According to r2SCAN, CuInO4Sn (space group Pmc21) (at 10 GPa) has a unit-cell edge length a of 3.146 angstrom, a b lattice parameter of 9.362 angstrom, a lattice constant c of 5.338 angstrom, a volumetric mass density of 7.628 g cm⁻³, a mean distance to the closest neighbouring atom of 2.081 angstrom and a min. Cu–1NN distance of 2.114 angstrom.

According to PBE+D3(BJ), TiCl4 (space group P2/c) (remark: doubtful) has an electron effective mass of 3.77 m₀.

At the LDA level, Pb2SeTe (space group P4mm) (remark: without LO-TO splitting) shows an ω_max(Γ) of 100 cm-1.

At the EAM (force field) level, CoFe2Ni3Pt2 (space group Pmm2) (remark: without LO-TO splitting) shows an ω_max(Γ) of 289 cm-1.

According to PBEsol, CaCd2PSb (space group P3m1) (using the SrCd2PSb cell parameters) has a theoretical energy gap of 0.00 eV.

When unstrained SnS (Pnma) is measured, the longitudinal speed of sound is 3715 m/s (ultrasonic pulse echo) and the transverse speed of sound is 1701 m/s (ultrasonic pulse echo). When unstrained SnS (orthorhombic layer, Pnma) is measured, the Debye temperature is 300 K (calorimetric, three-dimensional Debye fit over narrow temperature range). According to PBE, rock-salt SnS (space group Fm-3m) (on the lattice of PbS) has a longitudinal acoustic velocity (polycrystalline average) of 4.042 km s⁻¹, an isotropic aggregate VS of 2.461 km s⁻¹ and a θD from the mean sound velocity of 268.4 K.

According to MEAM (force field), B2 NiAl (space group Pm-3m) has a longitudinal acoustic velocity (polycrystalline average) of 6.537 km s⁻¹, an isotropic aggregate VS of 3.480 km s⁻¹ and a θD from the mean sound velocity of 507.0 K.

At the r2SCAN level, SrCaTiSnO6 (space group Pmm2) shows an average volume per atom of 12.6 Å3/atom.

When Mn3Ge (Pm-3m) is measured, the ordered moment is 0.87 μB (powder, for Mn, saturation magnetisation per Mn). According to PBE, Mn3Ge (space group Pm-3m) has a DOS within ~0.2 eV of EF of 1.158 states/eV per atom, an avg. Fermi velocity vF of 1.865 10⁵ m/s, a spin polarisation of the electronic states near the Fermi level of 53.10 %, a largest local magnetic moment (spin contribution) of 1.731 μB and a total-energy difference E − E_P63/mmc of 14.83 meV per atom.

According to LDA, MnCo (space group P-6m2) has a DOS within ~0.2 eV of EF of 1.248 states/eV per atom and an avg. Fermi velocity vF of 3.292 10⁵ m/s.

According to PBE, As4LaSr2Ta (space group C2/m) (-0.5% strain applied along the [010] axis) has an average volume per atom of 26.6 Å3/atom.

According to PET-OMat-S+D3(BJ) (machine-learned potential), ordered Cs0.5Rb0.5AlBr0.5Cl2.5 (space group Imm2) has an average volume per atom of 28.8 Å3/atom.

At the GFN1-xTB (tight binding) level, rock-salt PbTe (space group Fm-3m) (+0.8% biaxial strain in the (111) plane) shows a strain-induced change in total energy of 0.897 meV per atom and a ⟨σ∥⟩ (tension positive) of 0.571 GPa.

According to r2SCAN, L21 AlCrFe2 (remark: doubtful) has a C11 of 103.5 GPa, a C12 of 174.7 GPa and a C44 of 112.8 GPa.

Measurements on Mg (P63/mmc) find a highest zone-centre phonon of 241 cm⁻¹ (hcp, 290 K, Γ3+ mode, from force-constant fit to measured phonon data). According to PET-OMAD-S (machine-learned potential), hexagonal close-packed Mg (remark: without LO-TO splitting) has an ω_max(Γ) of 250 cm-1.

At the PBEsol level, a sheet of VMoO5 (-1% uniaxial strain in its plane, at right angles to a shortest lattice vector) shows a workfunction of 5.47 eV.

According to revPBE, Mn2PdRh (space group P4/mmm) (remark: not the ground state) has a magnetic moment per atom of 2.23 μ_B/atom.

At the HSE06 level, pyrite-type CdSe2 (space group Pa-3) shows a theoretical direct band gap of 1.603 eV.

According to PBEsol, a sheet of Sn2Ge2S4TeSe3 (+1.6% biaxial strain in its plane) has a strain-induced change in total energy of 4.926 meV per atom and an avg. in-plane σ2D (tension > 0) of 1.278 N/m.

According to SevenNet-0 (machine-learned potential), TaNbV2O10 (space group P4) (+0.8% uniaxial strain along [001]) has a strain-induced change in total energy of 0.231 meV per atom and an axial stress under uniaxial loading (tensile positive) of 0.652 GPa.

At the PBE level, CrMnSc (space group Amm2) shows a ΔHf of -0.01 eV per atom.

At the PBEsol level, MgS6Zn5 (space group Pmm2) shows an average volume per atom of 19.8 Å3/atom.

According to WC, InNi2Sb (space group P21) (remark: doubtful: it includes the strain energy of another functional's geometry) has a ΔHf of -0.05 eV per atom.

At the LDA level, Co4NiSi10 (space group Immm) (at 8 GPa) shows an average volume per atom of 11.8 Å3/atom.

According to PBE, CoHfNiSi2 (space group F222) (ordered F222 structure) has an average volume per atom of 13.5 Å3/atom.

At the revPBE level, ordered Sc0.5Ga0.5NO4 (space group P-4) shows an electron effective mass of 3.30 m₀.

At the PBEsol level, ordered Sn0.75Ge0.25 (space group C2/c) (biaxially strained by -2.4% in the (001) plane) shows a d_max from Ge to its first coordination shell of 3.051 angstrom and a lattice strain Δd/d0 of the (001) planes of 2.543 %.

At the PBEsol level, ordered Mg0.5Zn0.5O (space group R-3m) shows an isotropic shear modulus μ (Hill approximation) of 85.97 GPa, an E_VRH of 221.3 GPa and a total-energy difference E − E_Cm of -1.03 meV per atom.

According to LDA, Co2P2Sr (space group I4/mmm) (+0.8% strain applied along the [001] axis) has a magnetic moment per atom of 0.00 μ_B/atom.

At the HSEsol level, an atomically thin sheet of GeSe shows a valence band maximum below the vacuum level of 5.22 eV.

When BN (hexagonal (layered), P63/mmc) is measured, the smallest direct gap is 6.42 eV (film, 300 K, photocurrent excitation spectroscopy). At the GW (G₀W₀@PBE) level, hexagonal BN shows a theoretical direct band gap of 5.127 eV.

At the r2SCAN level, BiIn3 (space group Fm-3m) (remark: doubtful) shows an avg. Fermi velocity vF of 9.714 10⁵ m/s.